Simulation summary

Q: What does DFT (PBEsol) give for lanthanum hexaboride (Pm-3m, #221)?
A: The Poisson's ratio (Hill average) is 0.203, the longitudinal speed of sound in a polycrystal is 8.655 km/s, the transverse speed of sound in a polycrystal is 5.285 km/s and the elastic Debye temperature is 804.7 K.
In experiments on it, the Poisson's ratio is 0.2 and the Debye temperature is 468 K (from resistivity below 300 K, all phonon modes considered).

Q: What does DFT (PBEsol) give for rock-salt rubidium chloride (Fm-3m, #225)?
A: The Poisson's ratio (Hill average) is 0.284, the longitudinal speed of sound in a polycrystal is 3.124 km/s, the transverse speed of sound in a polycrystal is 1.716 km/s and the elastic Debye temperature is 174.1 K.
Experimentally, it has a Poisson's ratio of 0.297 (rock salt, 295 K, Hill average from single-crystal stiffnesses, ultrasonic pulse), a longitudinal speed of sound of 3.07 km/s (rock salt, 298 K, Hill average from single-crystal stiffnesses, ultrasonic pulse), a transverse speed of sound of 1.66 km/s (at 298 K) and a Debye temperature of 169 K (from elastic constants at 4.2 K).

Task: estimate the DFT (PBEsol) result for lead chloride (Fm-3m, #225).
Answer: Poisson's ratio (Hill average) 0.366, longitudinal speed of sound in a polycrystal 3.302 km/s, transverse speed of sound in a polycrystal 1.518 km/s and elastic Debye temperature 168.4 K
Measurements on PbCl2 (orthorhombic, Pnma) find a Poisson's ratio of 0.342 (single crystal, 298 K, isotropic Hill average from single-crystal elastic constants, Brillouin scattering), a longitudinal speed of sound of 2.698 km/s (single crystal, 298 K, isotropic Hill average from single-crystal elastic constants, Brillouin scattering), a transverse speed of sound of 1.323 km/s (single crystal, 298 K, isotropic Hill average from single-crystal elastic constants, Brillouin scattering) and a Debye temperature of 148.7 K (single crystal, 298 K, from elastic constants, isotropic Hill average from single-crystal elastic constants, Brillouin scattering).

Q: What does DFT (PBEsol) give for Ta3HfC4 (Pm-3m, #221)?
A: The Poisson's ratio (Hill average) is 0.207, the longitudinal speed of sound in a polycrystal is 6.673 km/s, the transverse speed of sound in a polycrystal is 4.057 km/s and the elastic Debye temperature is 596.3 K.

Task: estimate the DFT (PBEsol) result for B1 sodium chloride.
Answer: Poisson's ratio (Hill average) 0.255, longitudinal speed of sound in a polycrystal 4.620 km/s, transverse speed of sound in a polycrystal 2.650 km/s and elastic Debye temperature 313.3 K
As measured, NaCl (Fm-3m) has a Poisson's ratio of 0.252 (halite), a longitudinal speed of sound of 4.63 km/s (298 K), a transverse speed of sound of 2.605 km/s (rock salt, 297 K, Hill average from single-crystal constants, resonance) and a Debye temperature of 322 K.

Task: estimate the DFT (PBEsol) result for antiperovskite Ca3GeN.
Answer: Poisson's ratio (Hill average) 0.224, longitudinal speed of sound in a polycrystal 5.983 km/s, transverse speed of sound in a polycrystal 3.567 km/s and elastic Debye temperature 422.7 K

Q: What does DFT (PBEsol) give for half-Heusler CaAuBi?
A: The Poisson's ratio (Hill average) is 0.293, the longitudinal speed of sound in a polycrystal is 3.251 km/s, the transverse speed of sound in a polycrystal is 1.759 km/s and the elastic Debye temperature is 195.3 K.

Task: estimate the DFT (PBEsol) result for VFeSb (F-43m, #216).
Answer: Poisson's ratio (Hill average) 0.340, longitudinal speed of sound in a polycrystal 5.709 km/s, transverse speed of sound in a polycrystal 2.814 km/s and elastic Debye temperature 376.3 K

Task: estimate the DFT (PBEsol) result for NaCl-type sodium bromide.
Answer: Poisson's ratio (Hill average) 0.263, longitudinal speed of sound in a polycrystal 3.403 km/s, transverse speed of sound in a polycrystal 1.929 km/s and elastic Debye temperature 215.4 K
Measurements on it find a Poisson's ratio of 0.26, a longitudinal speed of sound of 3.284 km/s (298 K), a transverse speed of sound of 1.885 km/s (298 K) and a Debye temperature of 225 K (from elastic constants at 4.2 K).

Task: estimate the DFT (PBEsol) result for TiNbSiGe (Cmm2, #35).
Answer: Poisson's ratio (Hill average) 0.306, longitudinal speed of sound in a polycrystal 6.085 km/s, transverse speed of sound in a polycrystal 3.216 km/s and elastic Debye temperature 429.5 K

Task: estimate the WC result for Cs2AgAsBr6 (Fm-3m, #225).
Answer: Poisson's ratio (Hill average) 0.317, longitudinal speed of sound in a polycrystal 3.120 km/s, transverse speed of sound in a polycrystal 1.614 km/s and elastic Debye temperature 169.5 K

Task: estimate the DFT (PBEsol) result for gersdorffite (nickel arsenic sulfide) (P213, #198).
Answer: Poisson's ratio (Hill average) 0.277, longitudinal speed of sound in a polycrystal 5.952 km/s, transverse speed of sound in a polycrystal 3.307 km/s and elastic Debye temperature 447.4 K

Q: What does DFT (PBEsol) give for rock-salt rubidium bromide?
A: The Poisson's ratio (Hill average) is 0.287, the longitudinal speed of sound in a polycrystal is 2.606 km/s, the transverse speed of sound in a polycrystal is 1.425 km/s and the elastic Debye temperature is 138.1 K.
In the lab, it shows a Poisson's ratio of 0.298 (NaCl structure, polycrystal, 298 K, Voigt-Reuss-Hill average of single-crystal constants, from single-crystal elastic constants), a longitudinal speed of sound of 2.587 km/s (NaCl structure, polycrystal, derived from elastic constants and density, VRH average), a transverse speed of sound of 1.387 km/s (rock salt, single crystal, 295 K, Hill average of single-crystal constants, ultrasonic pulse) and a Debye temperature of 131 K (calorimetric, low-temperature limit).

Q: What does DFT-LDA give for B2 BePd (Pm-3m, #221)?
A: The Poisson's ratio (Hill average) is 0.338, the longitudinal speed of sound in a polycrystal is 5.857 km/s, the transverse speed of sound in a polycrystal is 2.896 km/s and the elastic Debye temperature is 439.0 K.

Task: estimate the DFT (PBEsol) result for V (Im-3m).
Answer: Poisson's ratio (Hill average) 0.416, longitudinal speed of sound in a polycrystal 6.122 km/s, transverse speed of sound in a polycrystal 2.320 km/s and elastic Debye temperature 333.6 K
In experiments on V (Im-3m), the Poisson's ratio is 0.35 (bcc, commercial purity), the longitudinal speed of sound is 5.93 km/s (polycrystal, 295 K, ultrasonic interferometry), the transverse speed of sound is 2774 m/s (293 K) and the Debye temperature is 380 K (calorimetric, low-temperature limit).

Task: estimate the DFT (PBEsol) result for hexagonal lithium phosphide (P63/mmc, #194) ((11-20)-plane biaxial strain: +2%).
Answer: Poisson's ratio (Hill average) 0.154, longitudinal speed of sound in a polycrystal 7.406 km/s, transverse speed of sound in a polycrystal 4.737 km/s and elastic Debye temperature 631.0 K